## 1T-HfSe2 (P-3m1), -0.8% biaxial strain in the (0001) plane
PBE+D3(BJ) results
length of lattice vector a: 3.686 Å
c: 6.096 Å
crystal density: 7.790 g cm⁻³
average distance from each atom to its closest neighbor: 2.660 Å
distance from hafnium to the closest atom in its first coordination shell: 2.660 Å
first-shell Hf bond distance (max.): 2.660 Å
lab value: unstrained HfSe2 (P-3m1): density = 7.46 g/cm³; unstrained HfSe2 (octahedral coordination, P-3m1): a = 3.748, c = 6.159 Å

## ZnTe (P6<sub>3</sub>mc, no. 186)
HSE06@PBE results
calculated smallest direct gap: 1.916 eV
lab value: ZnTe (sphalerite, F-43m): band gap = 2.2 eV

## ordered Ta<sub>0.5</sub>Nb<sub>0.5</sub>P (Imm2, no. 44), +1.5% uniaxial strain along [010]
WC results
calculated VBM–CBM gap: 0.00 eV

## MoN (P63/mmc)
PBEsol results
mean atomic volume: 9.8 A^3/atom
lab value: MoN (P63mc): volume = 10.01 Å³/atom (diffraction)

## InAlO<sub>3</sub> (R3m, no. 160), -2% biaxial strain in the (11-20) plane
r2SCAN+rVV10 results
calculated smallest direct gap: 3.263 eV

## cubic BaZrO<sub>3</sub> (Pm-3m, no. 221), +2.4% biaxial strain in the (110) plane
PBE results
crystal density: 5.873 g cm⁻³
average distance from each atom to its closest neighbor: 2.297 Å
distance from barium to the closest atom in its first coordination shell: 2.945 Å
first-shell Ba bond distance (max.): 3.064 Å
lattice strain perpendicular to the (110) planes: -1.563 %
lab value: unstrained BaZrO3 (cubic, Pm-3m): density = 6.26 g/cm³ (theoretical density)

## LiH2N (I-4), at 2 GPa
PBEsol results
electron effective mass m*: 0.56 m₀

## B2NP (P3m1)
PET-OMat-S (machine-learned potential) results
mean atomic volume: 8.8 A^3/atom

## HfMoN2 (P-6m2)
PBEsol results
crystal density: 11.90 g cm⁻³
average distance from each atom to its closest neighbor: 2.178 Å
length of lattice vector a: 2.974 Å
c: 5.507 Å
average of the 6 shortest interatomic distances from the Hf site: 2.248 Å

## TiSnSe<sub>4</sub>, 2D sheet, +4% biaxial strain in its plane
rSCAN results
remark: doubtful
average DOS within approximately ±0.2 eV of the Fermi level: 0.242 states/eV per atom

## Si2CGe (P3m1), -0.8% biaxial strain in the (11-20) plane
GFN1-xTB (tight binding) results
mean atomic volume: 16.4 A^3/atom

## IrCo<sub>3</sub> (P-6m2, no. 187), +2% biaxial strain in the (0001) plane, other dimensions held
WC results
average DOS within approximately ±0.2 eV of the Fermi level: 1.285 states/eV per atom
mean Fermi speed: 2.572 10⁵ m/s
spin polarisation in the vicinity of the Fermi level: -4.81 %
largest local spin magnetic moment μ<sub>spin</sub>: 1.735 Bohr magnetons

## Se<sub>3</sub>Cl<sub>2</sub> (P2<sub>1</sub>/c, no. 14), -2.4% uniaxial strain along [100]
PBE+D3(BJ) results
remark: doubtful
electron effective mass m*: 0.86 m₀

## NiAs-type ZrTe
optB86b-vdW results
mean atomic volume: 23.7 A^3/atom
lab value: volume = 22.49 Å³/atom (diffraction)

## ordered PbS<sub>0.5</sub>Te<sub>0.5</sub> (C2/m, no. 12)
PBE results
crystal density: 6.330 g cm⁻³
average distance from each atom to its closest neighbor: 2.970 Å
length of lattice vector a: 15.96 Å
b: 4.864 Å
c: 9.821 Å
lattice angle β of the conventional cell: 127.8 deg

## Mg<sub>2</sub>Cd<sub>4</sub>SeTe<sub>5</sub> (Pmm2, no. 25)
PET-MAD-S 1.6 (machine-learned potential) results
lowest optical phonon frequency at Γ (imaginary shown as negative): 24.23 1/cm